We ran PBEsol on KMgBi (P4/nmm) and found that its lowest optical phonon at the zone centre (negative if imaginary) is 54.56 cm⁻¹, its mean lattice thermal conductivity at 300 K is 2.387 W/(m K), its lattice thermal conductivity across the c axis at 300 K is 3.146 W/(m K), its lattice thermal conductivity along the c axis at 300 K is 0.869 W/(m K) and its mean lattice thermal conductivity at 300 K with a single isotope of each element is 2.419 W/(m K). In experiments on KMgBi (P4/nmm), the thermal conductivity is 0.929 W/(m K) (single crystal, along c, 300 K, steady-state heater and sink) and the thermal conductivity is 3.4 W/(m K) (single crystal, in the basal plane, 300 K, steady-state heater and sink). We ran WC on Zn2STe (R3m) (-1.5% uniaxial strain along [0001]) and found that its calculated band gap is 0.29 eV. In experiments on unstrained ZnS0.5Te0.5 (alloy), the band gap is 2.36 eV. When layered LiRhO$_2$ (No. 166) ((0001) in-plane biaxial strain of -1%) is calculated with PBEsol, the transverse speed of sound in a polycrystal is 2.846 km/s and the elastic Debye temperature is 452.8 K. When rock-salt BaSe (Fm-3m) is calculated with PBE, the electron effective mass is 0.42 m_e.